Simulation summary

At the MACE-MPA-0 (machine-learned potential) level, IrGaGe2 (space group Cmcm, no. 63) shows a bulk modulus of 125 GPa. According to LDA, the neutral chlorine vacancy in AlCl3 (space group R-3, no. 148) (calculated in a cell of 32 atoms) has a net spin moment of the cell of 0.999 μB and a largest spin moment on one atom of 0.087 μB. Experiment gives MgSiO3 (enstatite, Pbca) a band gap of 8.8 eV (300 K, normal-incidence specular reflectance). At the DD-r2SCANH level, akimotoite (MgSiO3) (space group R-3) shows a theoretical widest gap near the Fermi level of 10.24 eV and a theoretical gap between filled and empty levels of 10.24 eV. According to HSE, NiSn(10-11) (space group P6/mmm, no. 191) (5.2 Å thick) has a theoretical band gap of 0.00 eV. According to r²SCAN, nickel incorporated on the cobalt sublattice in Sc2CoAl3 (space group P63/mmc, no. 194) (16.7% Ni doping) has a density of states within about 0.4 eV of the Fermi level of 0.662 states/eV per atom. At the r²SCAN level, a neutral lanthanum-on-mercury antisite defect in LaHg2Tl (space group Fm-3m, no. 225) (32-atom cell, chemical potentials of the pure elements) shows a formation energy of 0.86 eV. According to GGA-PBEsol, Sc2HfZn6(10-10) (space group P6/mmm, no. 191) (6.4 Å thick) has a work function of 4.28 eV. At the LDA level, ZnPb3Se4 (space group Pm-3m, no. 221) shows an elastic Debye temperature of 223.0 K. According to LDA, gold incorporated on the mercury sublattice in Cd3HgS3Se (space group Cm, no. 8) (1 out of 4) (remark: doubtful: the moment doesn't fit the electron count, so bands are partly filled on this k-mesh) has a theoretical widest gap near the Fermi level of 0.233 eV and a theoretical gap between filled and empty levels of 0.000 eV. According to GGA-PBEsol, InAl3As4 (space group Pmm2, no. 25) has a shear modulus (Hill average) of 35.78 GPa, a Young's modulus (Hill average) of 91.30 GPa, a Poisson's ratio (Hill average) of 0.276, a Vickers hardness (empirical estimate) of 5.403 GPa, a longitudinal speed of sound in a polycrystal of 5.205 km/s and a transverse speed of sound in a polycrystal of 2.896 km/s. According to r²SCAN, LaPtSi2 (space group Cmcm, no. 63) has a formation energy of -1.10 eV/atom. According to rev-vdW-DF2, the neutral zinc vacancy (site 4 of 6) in Zn8SeTe7 (space group Cm, no. 8) (calculated in a cell of 32 atoms) has a theoretical widest gap near the Fermi level of 1.043 eV and a theoretical gap between filled and empty levels of 0.000 eV. Experiment gives MnSe (F-43m) a band gap of 3.4 eV (film). At the HSE03 level, zinc blende MnSe shows a theoretical band gap of 1.43 eV. According to r²SCAN, the neutral nickel vacancy in NiZnGa (space group P42/mmc, no. 131) (calculated in a cell of 24 atoms) has a mean outward shift of the defect site's first shell of neighbours of -0.036 Å and a largest shift of a host atom of 0.074 Å. According to GGA-PBEsol, GaAl4PSb4 (space group Imm2, no. 44) has a bulk modulus of 57 GPa. According to HSE, CoTi2Si2(100) (space group P4/mbm, no. 127) (5.9 Å thick) has a work function of 4.13 eV. At the r²SCAN level, a neutral Si-on-Mo antisite (next to 9 Ge and 1 Si) in WMo3Ge5Si3 (space group P4mm) (48-atom cell) shows a density of states within about 0.4 eV of the Fermi level of 0.223 states/eV per atom. According to r²SCAN, Ba2SrMg (space group P4/mmm, no. 123) has a formation energy of -0.03 eV/atom. According to SevenNet-0 (machine-learned potential), Y3As2Bi (space group P-3m1, no. 164) has a lowest optical phonon at the zone centre (negative if imaginary) of 67.47 cm⁻¹. According to r²SCAN, a sheet of MgMn2O8 has an ionization energy of 8.74 eV. At the GGA-PBEsol level, the (10-10) surface of Al5Si (space group P-62m) (8.4 Å film) shows a density of states within about 0.2 eV of the Fermi level of 0.439 states/eV per atom. According to AM05, TiPtAu(101) (space group P4/nmm, no. 129) (9.3 Å thick) has a density of states within about 0.2 eV of the Fermi level of 0.721 states/eV per atom. According to r²SCAN, Ba3La3As2PSe3 (space group Cm, no. 8) has a volume of 32.8 Å³/atom. At the PET-OMAD-S (machine-learned potential) level, a neutral silicon-on-copper antisite defect in ZrTiCu2Si4 (space group P4mm, no. 99) (32-atom cell, chemical potentials of the pure elements) shows a formation energy of 0.06 eV. At the r2SCAN+D3(BJ)-ATM level, the neutral arsenic vacancy in Cs2AuAs (space group Cmcm, no. 63) (32-atom cell, chemical potentials of the pure elements) (remark: doubtful: it includes the strain energy of another functional's geometry) shows a formation energy of 3.07 eV. At the DD-r2SCANH level, RaPdO2 (space group Cmcm, no. 63) shows a theoretical widest gap near the Fermi level of 3.111 eV and a theoretical gap between filled and empty levels of 3.111 eV. At the r²SCAN level, I substituting for S (site 3 of 5) in a sheet of Mo3S5Te (1 in 15) shows a net spin moment of the cell of 1 μB and a largest spin moment on one atom of 0.418 μB. According to GGA-PBEsol, TiNbMo5 (space group Fmm2, no. 42) has a density of states within about 0.2 eV of the Fermi level of 0.826 states/eV per atom, a shear modulus (Hill average) of 93.26 GPa, a Young's modulus (Hill average) of 246.5 GPa, a Poisson's ratio (Hill average) of 0.322, a longitudinal speed of sound in a polycrystal of 6.151 km/s and a transverse speed of sound in a polycrystal of 3.153 km/s. At the HSE level, a (110) thin film of HgTl (t ≈ 11 Å, outermost Hg atoms replaced with Mg) shows a theoretical band gap of 0.00 eV. According to vdW-DF-cx, iodine incorporated on the tellurium sublattice (4-fold site) in Rh3Te8 (space group R-3, no. 148) (1 out of 24) has a density of states within about 0.4 eV of the Fermi level of 0.355 states/eV per atom. According to r²SCAN, Mg2Eu (space group P63/mmc, no. 194) has a density of states within about 0.4 eV of the Fermi level of 1.654 states/eV per atom, a spin polarisation near the Fermi level of 60.98 % and a largest spin moment on one atom of 7.151 μB. According to HSE12, Mg6Pt2Ag(10-10) (space group P-3m1, no. 164) (15.9 Å thick) (remark: doubtful: it includes the strain energy of another functional's geometry) has a surface energy of 1.04 J/m2.